Computed values

formula  symmetry  case  expt.  theory  volume [Å³ per atom]
sphalerite (zinc(II) sulfide)  -  +1% uniaxial strain parallel to [110]  unstrained ZnS (F-43m): volume = 19.84 Å³/atom (diffraction)  GGA-PBE  20.3
wurtzite beryllium selenide  -  under biaxial strain of +1.5% in the (0001) plane  -  GGA-PBE  17.7
HgO₆OsSr₂  Fm3̄m  -  -  GGA-PBEsol  14.3
In₂NP  P4̄m2  -  -  GGA-PBEsol  20.0
CuIn₂  Fm3̄m  -  -  PET-OMat-S (machine-learned potential)  21.5
AlF3  Pm-3m  -1.5% uniaxial strain along [001]  unstrained AlF3 (R-3c): volume = 10.92 Å³/atom (diffraction)  PET-OMat-S (machine-learned potential)  11.9
NiO₆Ti₂Zn  R3  -2% uniaxial strain parallel to [11̄00]  -  GGA-PBEsol  10.0
rubidium cadmium trifluoride  Pm3̄m  under biaxial strain of -1.5% in the (110) plane  -  CHGNet 0.3.0+D3(BJ) (machine-learned potential)  17.7
CSi₅  P3m1  -  -  PET-OMAD-S (machine-learned potential)  16.5
CoGd₃Ti  C2/m  -  -  PBE+U  25.3
rock-salt rubidium chloride  Fm3̄m  -  volume = 35.63 Å³/atom (diffraction)  r²SCAN  36.1
GeO₆Si₂  C222  under biaxial strain of +2% in the (001) plane  -  GGA-PBE  15.1
O₄TaV  Cmmm  P = 10 GPa  -  GGA-PBEsol  10.5
FeMoNi₂  Pmmm  -  -  GGA-PBEsol  11.7
δ-titanium dihydride  Fm3̄m  -  volume = 7.25 Å³/atom (diffraction)  PW91  7.2
Ga2PAs  Pmn21  -  -  GGA-PBEsol  21.3